First-principles data

Calculations on orthorhombic Sr₃SiSe (space group #74) with vdW-DF-C09 yield an E_form of -1.03 eV atom⁻¹.

With HSE06, we obtain for R-Nb2O5 (space group C2/m) (-1% biaxial strain in the (010) plane) a calculated lowest direct bandgap of 4.554 eV, a hole effective mass mh* harmonically averaged over directions of 1.852 mₑ, an energy difference ΔE with respect to the unstrained lattice of 2.836 meV per atom and a mean in-plane stress σ∥ (positive = tensile) of -3.026 GPa. Experimentally, unstrained Nb2O5 (orthorhombic T-phase, Pbam) has a band gap of 3.42 eV (powder, UV-vis spectroscopy).

With PBEsol, we obtain for cubic Nb₆AlSnC₂ (space group #225) (remark: without LO-TO splitting) a maximum zone-center phonon frequency (no LO-TO splitting) of 664 cm⁻¹.

With PBEsol, we obtain for monoclinic MgBi₂O₄ (space group #12) (P = 1.5 GPa) a CBM effective mass of 0.71 mₑ.

Calculations on rhombohedral In₂MoWN₆ (space group #146) with PBEsol (remark: without LO-TO splitting) yield a maximum zone-center phonon frequency (no LO-TO splitting) of 911 cm⁻¹.

Calculations on orthorhombic In₅GaP₄Sb₂ (space group #25) (-1.6% biaxial strain parallel to (010)) with PBEsol yield an energy difference ΔE with respect to the unstrained lattice of 5.029 meV per atom and a mean in-plane stress σ∥ (positive = tensile) of -1.833 GPa.

Calculations on tetragonal NbRh (space group #123) with LDA yield a cell volume per atom of 15.0 Å^3/atom. In experiments on NbRh (P4/mmm), the volume is 15.38 Å³/atom (diffraction).

With HLE16, we obtain for Zn5HgSe3Te3 (space group P3m1) a strong-absorption onset (α = 10 μm⁻¹) of 2.971 eV, a reflectivity at 589 nm of 21.53 %, a refractive index at 589 nm of 2.712, an imaginary refractive index (589 nm) of 0.209, a refractive index at 193 nm of 2.305 and an imaginary refractive index (193 nm) of 1.494.